Calculations on Bi3AsS6 (Cmc21) with r²SCAN+rVV10 yield a nearest-neighbour As–S distance of 2.28 Å and a nearest-neighbour Bi–S distance of 2.63 Å.
With DFT (r2SCAN), we obtain for Ra2TaMoO6 (Fm-3m) a Weiss constant θ of -528 K.
Calculations on Rb2PbCeSe4 (P2/m) with r²SCAN+rVV10 yield an electron effective mass along the b axis of 6.8 mₑ.
With DFT (r2SCAN), we obtain for bct In a bare intraband plasma frequency ħω_p of 10.65 eV, a smallest principal Drude plasma energy ħω_p of 10.46 eV, a lowest-energy plasmon of 11.11 eV, a −ε1/ε2 at 633 nm of 2.7, a solar absorptance of an opaque sample of 10 % and a visible light transmission (VLT) through a 10 nm film of 14 %. In the lab, In (I4/mmm) shows a plasma energy of 10.9 eV (unrestricted Drude plus two-Lorentz fit).
With DFT (r2SCAN), we obtain for ScRh4B4 (P42/nmc) a CIE 1976 lightness of 77, a color coordinate a* of 0.00, a b* value of -2 and a C* of 2.
Calculations on WNiPt (Imm2) with DFT (r2SCAN) yield a mean atomic volume of 13.7 Å³ per atom.
Calculations on CuAu6Ge (I4/mmm) with DFT (r2SCAN) yield an absorptive part ε2 of the interband dielectric function averaged from 800 to 2500 nm of 47.
With DFT (r2SCAN), we obtain for TiTa2Rh5 (Pbam) a volume-specific absorption cross-section σ_abs/V of a small sphere in H₂O (400–700 nm) of 7.5 μm²/μm³ and a volume-specific absorption cross-section σ_abs/V of a small sphere in H₂O (700–1350 nm) of 3.5 μm²/μm³.
Calculations on CsMgPuF6 (Imma) with DFT (r2SCAN) yield a nearest-neighbour Mg–F distance of 1.97 Å, a nearest-neighbour Pu–F distance of 2.30 Å and a nearest-neighbour Cs–F distance of 3.05 Å.
Calculations on Ca3Ag2Sn (P-3m1) with DFT (r2SCAN) (remark: metallic, and in good metals electrons carry most of the heat) yield a Pugh's ductility index (B/G) of 1.69, a longitudinal wave speed cL of 3.95 km s⁻¹, a transverse speed of sound of 2.27 km s⁻¹, an average sound speed v_avg of 2.53 km s⁻¹, a Debye characteristic temperature of 254 K and a minimum lattice thermal conductivity of 0.54 W m⁻¹ K⁻¹.
With r²SCAN+rVV10, we obtain for Sr3As2O (Pbam) a mean atomic volume of 24.4 Å³ per atom.
With DFT (r2SCAN), we obtain for rutile ZnF2 a mean atomic volume of 11.5 Å³ per atom. When ZnF2 (P42/mnm) is measured, the volume is 11.55 Å³/atom (diffraction).